Calculated properties

r²SCAN predicts that V3W2Os3 (R-3m) has a volume of 14.2 Å³ per atom.

r²SCAN gives KFe(CN)3 (R3m) a formation energy of -0.16 eV per atom.

GGA-PBE gives Ta5Ge3B (P63/mcm) a net magnetic moment of 0.00 μB per atom.

GGA-PBE gives Mg₂Rh (I4/mmm, No. 139) a density of 4.84 g/cm³, a cohesive energy of 3.31 eV/atom and a states at Fermi level of 0.33 per eV per atom.

GGA-PBE predicts that Ag₂TiTeO₆ (R3, No. 146) has a formation energy of -1.29 eV per atom.

r²SCAN+rVV10 gives TiF₄ (P2₁/m, No. 11) (no spin) a bulk modulus of 30 GPa.

r²SCAN predicts that Bi2GeO5 (Cmc21) has a density of 8.08 g/cm³, an energy above competing phases of 8 meV/atom and a cohesive energy of 4.36 eV/atom.

r²SCAN predicts that Cs₂RbScAs₂O₆ (P-3m1, No. 164) has a volume of 18.8 Å³ per atom.

r²SCAN+U gives FeAlSb₂O₈ (P2/m, No. 10) a volume of 10.7 Å³ per atom.

GGA-PBE gives Ca(ClO₄)₂ (Fddd, No. 70) (compare: mixture) a volume in PBE of 13.28 Å³ per atom and a formation energy in PBE of -0.503 eV per atom. In the lab, Ca(ClO4)2 (Pbca) shows a formation enthalpy of -176.09 kcal/mol (298 K). In the lab, Ca(ClO4)2 (Pbca) shows a volume of 13.46 Å³/atom (295 K, diffraction).

GGA-PBE gives CaSO3 (Pnma) a density of 2.78 g/cm³, an energy above competing phases of 86 meV/atom and a cohesive energy of 4.96 eV/atom.

r²SCAN+rVV10 predicts that KBiTc₂O₆ (R3, No. 146) has a density of 7.22 g/cm³, an energy above competing phases of 14 meV/atom and a cohesive energy of 5.05 eV/atom.

HSE gives PbThO₃ (P4/nmm, No. 129) a formation energy of -2.82 eV per atom.

GGA-PBE predicts that CaTiN₂ (Pmmn, No. 59) has a density of 3.55 g/cm³, an energy above competing phases of -97 meV/atom and a cohesive energy of 5.84 eV/atom.

r²SCAN predicts that Sr₃Mn₂Al₂As₂O₅ (I4/mmm, No. 139) has a formation energy of -2.40 eV per atom.

r²SCAN gives L10 MnGa (P4/mmm, No. 123) a largest atomic moment of 3.44 μB, a magnetisation of 0.00 T, a size of the spin polarisation at Fermi level of 0.0 % and a lead of parallel spins over the best other order of -72.6 meV per magnetic atom. When MnGa (L1_0, P4/mmm) is measured, the saturation magnetisation is 0.78 T.

r²SCAN gives Cs₄Ni₃IrO₈ (Amm2, No. 38) a volume of 22.6 Å³ per atom.

GGA-PBEsol gives FeCo2Be (Fm-3m) a largest atomic moment of 2.40 μB, a magnetisation of 1.29 T, a size of the spin polarisation at Fermi level of 10 % and a lead of parallel spins over the best other order of 107 meV per magnetic atom.

HSE predicts that sodalite-type SiO₂ has a calculated least direct gap of 7.17 eV. In experiments on SiO2 (P42/mnm), the optical gap is 8.75 eV (single crystal, 290 K, optical absorption threshold).

r²SCAN+U gives FeRuO₄ (P2₁/c, No. 14) a largest atomic moment of 3.92 μB, a magnetisation of 0.00 T and a lead of parallel spins over the best other order of -46 meV per magnetic atom.

PBE+U linear response gives MnNbAsO₂ (Ama2, No. 40) (transition: Néel) a Curie-Weiss temperature by linear response of -1492 K, a magnon bandwidth by linear response of 120 meV and a magnon speed by linear response of 35.0 km/s.

r²SCAN gives KFe₃SiO₇ (P3, No. 143) a largest atomic moment of 3.84 μB, a magnetisation of 0.39 T and a lead of parallel spins over the best other order of -299 meV per magnetic atom.

r²SCAN gives EuRh₅H₂ (Cmmm, No. 65) a density of 10.39 g/cm³, an energy above competing phases of 124 meV/atom, a cohesive energy of 4.46 eV/atom and a states at Fermi level of 1.04 per eV per atom.

spin-polarised G0W0 from HSE06 predicts that MnB₂O₄ (I-4, No. 82) (start: HSE06) has a margin from the conduction edge up to the lowest empty d level by G0W0 from HSE06 of 0.64 eV.

r²SCAN gives TiVSn (P-3m1, No. 164) a volume of 17.6 Å³ per atom.

r²SCAN+U gives KFeF₄ (Cmcm, No. 63) a largest atomic moment of 4.03 μB, a magnetisation of 0.00 T and a lead of parallel spins over the best other order of -96 meV per magnetic atom.

r²SCAN gives Rb₂HgCl₄ (I4/mmm, No. 139) a net magnetic moment of 0.00 μB per atom.

GGA-PBE predicts that Zr3B4S (P-6m2) has a density of 6.02 g/cm³, an energy above competing phases of 23 meV/atom, a cohesive energy of 6.99 eV/atom and a states at Fermi level of 0.12 per eV per atom.

r²SCAN gives MnCuGe (P6₃mc, No. 186) a net magnetic moment of 1.31 μB per atom.

r²SCAN gives ZrNb₂B₂ (Pmmn, No. 59) (no spin) a volume of 13.8 Å³ per atom.

r²SCAN+D4 predicts that Zn₂GaSbN₄ (Pc, No. 7) has a density of 6.37 g/cm³ and an energy above competing phases of -1 meV/atom.

r²SCAN predicts that Rb₂NaAlP₂ (Ibam, No. 72) has a density of 2.90 g/cm³, an energy above competing phases of -77 meV/atom and a cohesive energy of 2.84 eV/atom.